First-principles data

hybrid DFT (HSE06) run on YLuC3N6 (Cm, monoclinic), lattice parameters set to YScC3N6 values finished: calculated E_g (direct) = 3.874 eV, optical transition energy (median) = 8.418 eV
mBEEF run on Li2HgBr4 (Ama2) finished: calculated electronic band gap = 2.4 eV
DFT-LDA run on MgCdHg4S2Se4 (P1, triclinic) finished: calculated electronic band gap = 0.0 eV
optB88-vdW run on Zn2Cd4Se3Te3 (Cm, monoclinic) finished: electron band mass = 0.06 m_0
HSE06+D3 run on carbon tetrabromide (CBr4) (I-42m, tetragonal), at p = 1 GPa finished: electron band mass = 1.14 m_0
DFT (PBEsol) run on Ti2MoAl (P4/mmm, tetragonal) finished: elastic stiffness constant C13 = 99.88 GPa, elastic stiffness constant C33 = 212.1 GPa, elastic stiffness constant C44 = 55.25 GPa, Voigt-Reuss-Hill Poisson ratio ν_VRH = 0.312, polycrystalline longitudinal sound velocity = 6.292 km/s, transverse wave speed c_T in a polycrystalline solid = 3.287 km/s
hybrid DFT (HSE06) run on BaLa2O4 (Cmcm, orthorhombic) finished: calculated E_g (direct) = 3.932 eV
DFT (PBEsol) run on AuCu2Li (I-4m2, tetragonal), +1.6% equibiaxial strain in (110) finished: average DOS within approximately ±0.2 eV of the Fermi level = 0.263 states/eV per atom, mean magnitude of the group velocity on the Fermi surface = 9.770 10⁵ m/s, E(ε) − E(0) = 4.210 meV/atom, mean in-plane normal stress in the tension-positive convention = 3.231 GPa
PET-OMat-S (machine-learned potential) run on Ti2TaMoNi2 (P4mm, tetragonal) finished: formation enthalpy = -0.2 eV atom⁻¹
DFT (r2SCAN) run on Mg3STe2 (Imm2, orthorhombic) finished: formation enthalpy = -1.2 eV atom⁻¹
DFT (PBEsol) run on ZrPtGa (P-62m, hexagonal), lattice parameters set to ZrFeGa values finished: calculated electronic band gap = 0.0 eV
TM run on BeCdSnO4 (I-4, tetragonal) finished: volume = 13 Å³/atom
DFT (r2SCAN) run on Ru6In5Sn (Cmmm), -2% biaxial strain in the (001) plane finished: cell length a = 4.442 Å, b-axis lattice constant = 13.34 Å, unit-cell parameter c = 6.554 Å, volumetric mass density = 11.11 g/cm^3, mean nearest-neighbour (NN) spacing = 2.740 Å, smallest first-neighbour distance of tin = 2.729 Å
DFT-LDA run on TiTaFeCo (F-43m, cubic) finished: volume = 13 Å³/atom
hybrid DFT (HSE06) run on MgCd3S3Se (Fmm2, orthorhombic) finished: formation enthalpy = -0.8 eV atom⁻¹
HSE12s run on FePt3Cd2 (P4/mmm, tetragonal) finished: volume = 16 Å³/atom
DFT (r2SCAN) run on Ba2YZrO6 (C2/m), +0.75% biaxial strain in the (010) plane finished: average DOS within approximately ±0.2 eV of the Fermi level = 1.009 states/eV per atom, E(ε) − E(0) = 1.085 meV/atom, mean in-plane normal stress in the tension-positive convention = 1.721 GPa
hybrid DFT (HSE06) run on InCuSe (R-3m, rhombohedral) (remark: doubtful: it includes the strain energy of another functional's geometry) finished: formation enthalpy = -0.1 eV atom⁻¹
DFT (r2SCAN) run on CoPd4Al5 (P4/mmm) finished: magnetic moment per atom = 0.1 μB/atom
HSE12s run on hexagonal-diamond germanium (P63/mmc, hexagonal) finished: calculated electronic band gap = 0.5 eV
DFT (r2SCAN) run on CaInBr3 (R3m, rhombohedral) finished: elastic stiffness constant C33 = 24.32 GPa, elastic stiffness constant C44 = 12.64 GPa, Voigt-Reuss-Hill Poisson ratio ν_VRH = 0.293, polycrystalline longitudinal sound velocity = 2.929 km/s, transverse wave speed c_T in a polycrystalline solid = 1.584 km/s, Θ_D (elastic) = 157.4 K
PET-OMat-S (machine-learned potential) run on Rb2BaCd2Se4 (C2/m) finished: bulk modulus = 15 GPa
r2SCAN+D3(BJ)-ATM+SOC run on rocksalt scandium antimonide (Fm-3m, cubic) finished: volume = 25 Å³/atom [lab value: volume = 25.14 Å³/atom (diffraction)]
DFT (PBEsol) run on CrMn2Pd (Fm-3m, cubic) (remark: doubtful) finished: lowest optical phonon frequency at Γ (imaginary shown as negative) = 181.2 cm-1